First-principles data

PdAuNiSn2 (P3m1) | MS-PBEl | calculated band gap: 0.00 eV
YTi2Ge2 (I4/mmm) | r2SCAN | energy of formation: -0.76 eV per atom
MoNbAl2 (P4/mmm) | HSE06 (remark: doubtful: it includes the strain energy of another functional's geometry) | energy of formation: -0.23 eV per atom
FeSi2 (Fm-3m), +1.2% biaxial strain in the (001) plane | r2SCAN | lowest optical phonon at the zone centre (negative if imaginary): 297.4 cm⁻¹
CdI2-type VI2 (P-3m1), +3% uniaxial strain along [1-100], other dimensions held | DD-RSH-CAM | calculated band gap: 4.98 eV
Nb6Pt3CuNi2 (C2/m), under 10 GPa | HSE06 | density of states within about 0.4 eV of the Fermi level: 0.465 states/eV per atom
In2Te (R-3m) | PBEsol | lowest optical phonon at the zone centre (negative if imaginary): 46.84 cm⁻¹
ordered KAuSe0.5S0.5 (Pmc2_1) | HSE12 | calculated band gap: 3.24 eV
La2FeCoO6 (R-3) | r2SCAN | volume: 11.5 Å³ per atom
molybdenum triiodide (C2/m) | rVV10 | highest zone-centre vibration of the computed cell: 227.6 cm⁻¹ | largest spin moment on one atom: 1.763 μB
Cs3TaO2S2 (Imm2), under 1 GPa | r2SCAN | lattice constant a: 6.753 Å | lattice constant b: 10.63 Å | lattice constant c: 7.165 Å | density: 4.364 g/cm³ | mean distance to the nearest neighbour: 2.430 Å | shortest distance from O to its first shell of neighbours: 1.804 Å
K3O4F (I4/mmm) | HSE06 | density of states within about 0.2 eV of the Fermi level: 0.912 states/eV per atom
In3NPAs (Cm) | r2SCAN | volume: 22.6 Å³ per atom
SnSeTe (P-3m1) | rVV10 | volume: 29.3 Å³ per atom
ScCdAu4 (F-43m) | HSE06 (remark: without LO-TO splitting) | top optical phonon: 231 cm⁻¹
CdIr2Sn2 (P-3m1) | MACE-MPA-0 (machine-learned potential) | elastic constant C44: 41.19 GPa | Poisson's ratio (Hill average): 0.338 | longitudinal speed of sound in a polycrystal: 3.717 km/s | transverse speed of sound in a polycrystal: 1.840 km/s | elastic Debye temperature: 226.8 K
Ni3SnN (Pm-3m), -3% biaxial strain in the (111) plane | HISS | lowest optical phonon at the zone centre (negative if imaginary): 88.94 cm⁻¹
Ag2Si (P4/nmm) | r2SCAN | density: 7.780 g/cm³ | mean distance to the nearest neighbour: 2.575 Å | lattice constant a: 3.999 Å | lattice constant c: 6.507 Å | mean distance from the Ag site to its first shell of neighbours: 2.805 Å
CaLiScIn (F-43m) | SOGGA (remark: without LO-TO splitting) | top optical phonon: 288 cm⁻¹
LiKSSe4 (I-4) | MS-B86bl | mean electron mass: 6.72 electron masses
rhombohedral bismuth selenide (R-3m), uniaxial strain ∥ [11-20]: +2.4%, transverse dimensions constant | HSE06+D3(BJ) | calculated smallest direct gap: 0.575 eV | energy relative to the unstrained cell: 4.604 meV/atom | uniaxial stress, positive in tension: 2.201 GPa [observed: unstrained Bi2Se3 (trigonal layered, R-3m): band gap = 0.2 eV (optical measurement)]
Hg2SbPO4I2 (Pm) | r²SCAN+rVV10 (remark: doubtful) | hole mass (harmonic mean over directions): 1.137 m_e
hexagonal niobium diboride, under biaxial strain of -1.6% in the (10-10) plane | r2SCAN | lattice constant c: 3.269 Å | density: 7.032 g/cm³ | mean distance to the nearest neighbour: 1.985 Å | shortest distance from Nb to its first shell of neighbours: 2.413 Å | longest distance from Nb to its first shell of neighbours: 2.435 Å | strain normal to the (10-10) plane: 0.858 % [observed: unstrained NbB2 (AlB2 type (C32), P6/mmm): a = 3.089, c = 3.303 Å (ideal composition, X-ray diffraction); unstrained NbB2 (hexagonal, P6/mmm): density = 6.97 g/cm³]
ordered GaTe0.125Se0.875 (P3m1), [11-20] axis strained uniaxially by +1.5% | rVV10 | energy relative to the unstrained cell: 1.318 meV/atom | uniaxial stress, positive in tension: 1.031 GPa